First-principles data

FeIrO$_6$Sc [P3] was studied in r2SCAN+U, where its mass density equals 6.51 g/cc and its E$_{hull}$ (compound itself excluded from the hull) equals 75 meV atom⁻¹.
Ba2CuHgO4 [P4/mmm] was studied in DFT (r2SCAN), where its mass density equals 6.88 g/cc, its E$_{hull}$ (compound itself excluded from the hull) equals -6 meV atom⁻¹ and its cohesive energy E$_c$ equals 4.30 eV/atom.
Within r2SCAN+rVV10, B$_2$Hg$_3$O$_6$ [R-3c] is found to have an atomic volume of 13.2 Å^3/atom. As measured, it has a volume of 13.55 Å³/atom (293 K, diffraction).
Within PBEsol+DMFT at 600 K, paramagnetic, Y3FeO6 [Amm2] (double counting: following, kelvin: 600) is found to have a charge gap of the paramagnetic DMFT solution of 4.1 eV, a maximum single-axis long-lived local moment of the paramagnetic phase from DMFT of 4.7 Bohr magnetons and a maximum instantaneous local moment along a single axis (DMFT) of 4.69 Bohr magnetons.
Within r2SCAN+U+rVV10, HMnO$_2$ [P2$_1$] is found to have an atomic volume of 8.3 Å^3/atom. Measurements on HMnO2 (Pnma) find a volume of 8.72 Å³/atom (diffraction).
GaLi$_2$Mo$_5$ [I4/mmm] was studied in DFT-PBE, where its magnetic moment equals 0.00 μB/atom.
K2As3 [Fmmm] was studied in DFT-PBE, where its E$_f$ equals -0.42 eV/atom.
Within DFT (r2SCAN), AlBe$_4$Cu [F-43m] is found to have a magnetic moment of 0.00 μB/atom.
Within hybrid DFT (HSE06), K2HgSiTe4 [I-42m] is found to have a magnetic moment of 0.00 μB/atom.
Be$_{15}$Ga$_2$Rh$_2$ [P-6m2] was studied in DFT-PBE, where its magnetic moment equals 0.00 μB/atom.
Os8In2P [P4/mmm] was studied in DFT (r2SCAN), where its atomic volume equals 15.3 Å^3/atom.
Within DFT (r2SCAN), BaS$_5$Th$_2$ [I4/mcm] is found to have an atomic volume of 25.9 Å^3/atom.
Co$_2$Y [P6/mmm] was studied in DFT (r2SCAN), where its atomic volume equals 17.6 Å^3/atom. Measurements on Co2Y (Fd-3m) find a volume of 15.65 Å³/atom (diffraction).
AgI [P6$_3$cm] was studied in r2SCAN+rVV10, where its E$_f$ equals -0.24 eV/atom. Measurements on AgI (phase not stated) find a formation enthalpy of -62.38 kJ/mol (298 K).
BrMoS [P-1] was studied in r2SCAN+rVV10, where its mass density equals 5.47 g/cc, its E$_{hull}$ (compound itself excluded from the hull) equals 94 meV atom⁻¹ and its cohesive energy E$_c$ equals 4.35 eV/atom.
Within DFT (r2SCAN), MnN$_5$U$_4$ [Immm] (remark: the magnetic order is undecided) is found to have a magnetic moment of 0.00 μB/atom.